First-principles data

compound	symmetry	experiment	method	remark	average volume per atom [Å³/atom]
HgMnRbCsF6	F-43m, no. 216	-	PET-OMat-S (machine-learned potential)	-	18.2
Si5C3	P-43m	-	non-SCC DFTB+LJ (tight binding)	-	16.1
germanium	P63/mmc, no. 194	Ge (Fd-3m): volume = 22.63 Å³/atom (298 K, diffraction)	PBE	-	19.6
Ti2NbHfO8	Cmm2, no. 35	-	PBEsol	-	11.2
Ru2N	R-3m, no. 166	-	PET-OMat-S (machine-learned potential)	-	11.2
Sc2Si3N4O3	P-421m, no. 113	-	MACE-MPA-0 (machine-learned potential)	-	11.4
Ti2SnBaO6	I4mm, no. 107	-	SevenNet-l3i5 (machine-learned potential)	-	14.9
aluminium antimonide	I-4m2, no. 119	AlSb (F-43m): volume = 28.86 Å³/atom (diffraction)	MACE-MPA-0 (machine-learned potential)	-	29.9
TiTaCo6	P4/mmm	-	PET-OMat-S (machine-learned potential)	-	11.7
FePd3	Pmmn, no. 59	-	PET-OMat-S (machine-learned potential)	-	14.7
AlZrN2	P-3m1, no. 164	-	PBE	-	10.6
Te3Se	Im-3m, no. 229	-	PBEsol	-	28.8
Tl2SnCl6	Fm-3m	volume = 27.53 Å³/atom (diffraction)	PET-OMAD-S (machine-learned potential)	-	26.8
NbMoW2Se8	Pmm2	-	PBE+D3(BJ)	-	20.1
Al2InN3	Cm, no. 8	-	SCAN	-	11.9
Mg2SnSiN4	I-4	-	PET-OMat-S (machine-learned potential)	-	12.5
HgMgI4	P21/m, no. 11	-	PBE+D3(BJ)	-	39.7
hafnium titanate	Pmc21, no. 26	-	PBEsol	-	18.3
PtIr2Pd3Ge3	Pm, no. 6	-	PET-OMat-S (machine-learned potential)	-	15.5
InAuSb	Amm2, no. 38	-	MACE-MPA-0 (machine-learned potential)	doubtful: it relaxed to a cell whose proportions differ from the given one's by over 8%	26.0
LaSeBr	Pnma, no. 62	-	PBE	-	28.1
CSi3	R-3	-	r²SCAN	doubtful: the cells may differ in a second way, such as a distortion that only some of them made, so their differences needn't come from the stated change	13.5
bulk Janus 3R-MoSSe	-	-	PBE+D3(BJ)	-	18.3
Sr3CaSi8	C222	-	r²SCAN	-	22.3
sodium metatantalate	R-3, no. 148	NaTaO3 (Pnma): volume = 12.54 Å³/atom (diffraction)	MACE-MPA-0+D3(BJ) (machine-learned potential)	-	13.0
natisite-type lithium titanosilicate	-	-	PBEsol	-	10.1
Pd6SiGe2	P-6, no. 174	-	PBEsol	-	14.5
yttrium oxide iodide	P4/nmm, no. 129	-	PBE+D3(BJ)	-	23.3
GaInC3N6	R3c, no. 161	-	PET-MAD-S 1.6 (machine-learned potential)	-	12.5
Li6Sb2Se5S	P1, no. 1	-	PET-OMat-S (machine-learned potential)	-	23.0
potassium tetrathioantimonate	I-43m, no. 217	K3SbS4 (Cmc21): volume = 29.12 Å³/atom (diffraction)	SevenNet-l3i5 (machine-learned potential)	-	30.5
Al3NSb2	P3m1, no. 156	-	PET-OMAD-S (machine-learned potential)	-	21.9